{"compound": "L21 VNi2Al", "method": "AM05", "cell volume per atom [Å3/atom]": 11.8}
{"compound": "YZrIr2Al", "space_group": "F222", "method": "MACE-MPA-0 (machine-learned potential)", "cell volume per atom [Å3/atom]": 19.9}
{"compound": "ordered Ba0.2Ca0.8Te", "space_group": "C2/m", "method": "MACE-MPA-0 (machine-learned potential)", "cell volume per atom [Å3/atom]": 35.1}
{"compound": "strontium dialuminate", "space_group": "C2/c", "system": "under uniaxial strain of -2% in the [010] direction", "method": "PBEsol", "cell volume per atom [Å3/atom]": 13.0, "measured": "unstrained SrAl4O7 (C2/c): volume 13.03 Å³/atom (diffraction)"}
{"compound": "RuCo2Ag", "space_group": "P3m1", "system": "under an applied pressure of 6 GPa", "method": "optB86b-vdW", "cell volume per atom [Å3/atom]": 12.7}
{"compound": "Ba2SrO3", "space_group": "Cmcm", "system": "under an applied pressure of 6 GPa", "method": "PBEsol", "cell volume per atom [Å3/atom]": 17.5}
{"compound": "Cr2AlB", "space_group": "P6_3/mmc", "system": "under uniaxial strain of -0.8% in the [11-20] direction", "method": "HSE06", "cell volume per atom [Å3/atom]": 11.0}
{"compound": "K6O2S", "space_group": "P-31m", "system": "under an applied pressure of 3 GPa", "method": "r2SCAN", "cell volume per atom [Å3/atom]": 26.6}
{"compound": "Sc2RhPd", "space_group": "P4/mmm", "method": "r2SCAN-L", "cell volume per atom [Å3/atom]": 17.4}
{"compound": "Co3MoN4", "space_group": "Pmn2_1", "method": "PET-OMat-S (machine-learned potential)", "cell volume per atom [Å3/atom]": 10.2}
{"compound": "orthorhombic VIr", "method": "HSE06", "cell volume per atom [Å3/atom]": 13.4, "measured": "volume 13.67 Å³/atom (diffraction)"}
{"compound": "Hf2SnGeO8", "space_group": "Cmmm", "method": "LDA", "cell volume per atom [Å3/atom]": 11.5}
{"compound": "tetragonal silver indium disulfide", "system": "-3% isotropic strain within the (001) plane", "method": "PBEsol", "cell volume per atom [Å3/atom]": 23.4, "measured": "unstrained AgInS2 (I-42d): volume 24.16 Å³/atom (diffraction)"}
{"compound": "In2Al2NSb3", "space_group": "P3m1", "method": "HSE06", "cell volume per atom [Å3/atom]": 26.9}
{"compound": "BaSrZn2SiGe", "space_group": "P3m1", "method": "vdW-DF2", "cell volume per atom [Å3/atom]": 28.1}
{"compound": "rock-salt PbTe", "space_group": "Fm-3m", "system": "+1.5% uniaxial strain along [110]", "method": "r2SCAN", "cell volume per atom [Å3/atom]": 35.1, "measured": "unstrained PbTe (Fm-3m): volume 33.61 Å³/atom (298 K, diffraction)"}
{"compound": "BaPtAl2", "space_group": "R3m", "method": "MS2", "cell volume per atom [Å3/atom]": 25.2}
{"compound": "yttrium vanadate", "space_group": "I4_1/amd", "method": "PET-OMat-S (machine-learned potential)", "cell volume per atom [Å3/atom]": 13.8, "measured": "volume 13.28 Å³/atom (diffraction)"}
{"compound": "Ca3ZnN2O", "space_group": "P4/mmm", "method": "PBEsol", "cell volume per atom [Å3/atom]": 15.0}
{"compound": "Al2Sn2Si2O11", "space_group": "P-1", "method": "HSE06+D3(BJ)", "cell volume per atom [Å3/atom]": 14.0}
{"compound": "LaFeGe", "space_group": "I4_1md", "method": "PBEsol", "remark": "not the ground state", "cell volume per atom [Å3/atom]": 20.8}
{"compound": "Li2ThSnSe4", "space_group": "P2/m", "method": "PET-MAD-S 1.6 (machine-learned potential)", "cell volume per atom [Å3/atom]": 24.6}
{"compound": "scandium digermanide", "space_group": "Cmcm", "method": "LDA", "cell volume per atom [Å3/atom]": 17.2}
{"compound": "GaAl3SbAs3", "space_group": "P3m1", "method": "PBEsol", "cell volume per atom [Å3/atom]": 24.3}
{"compound": "dehydroxylated pyrophyllite (Al2Si4O11)", "space_group": "P-1", "system": "-1.5% uniaxial strain along [010]", "method": "SevenNet-l3i5+D3(BJ) (machine-learned potential)", "cell volume per atom [Å3/atom]": 13.0, "measured": "unstrained Al2Si4O11 (P-1): volume 13.02 Å³/atom (diffraction)"}
{"compound": "Rb2CdF2Cl2", "space_group": "I4/mmm", "system": "at 3 GPa", "method": "HSE06", "cell volume per atom [Å3/atom]": 22.3}
{"compound": "β-zinc molybdenum oxide", "system": "-4.5% isotropic strain within the (100) plane", "method": "HSE06", "cell volume per atom [Å3/atom]": 10.4, "measured": "unstrained ZnMoO4 (P-1): volume 14.27 Å³/atom (diffraction)"}
{"compound": "Li2TlAlSe2S2", "space_group": "C2", "method": "r2SCAN+rVV10", "cell volume per atom [Å3/atom]": 22.8}
{"compound": "WNi2", "space_group": "Immm", "method": "PBEsol", "cell volume per atom [Å3/atom]": 12.0}
{"compound": "ordered Sn0.75Ge0.25O2", "space_group": "P-4m2", "system": "under an applied pressure of 2.5 GPa", "method": "r2SCAN", "cell volume per atom [Å3/atom]": 12.6}
{"compound": "LaPt2GaGe", "space_group": "I4mm", "method": "r2SCAN+SOC", "cell volume per atom [Å3/atom]": 19.6}
{"compound": "inverse perovskite Ca3SnO", "method": "HSE06", "cell volume per atom [Å3/atom]": 22.5, "measured": "volume 22.59 Å³/atom (diffraction)"}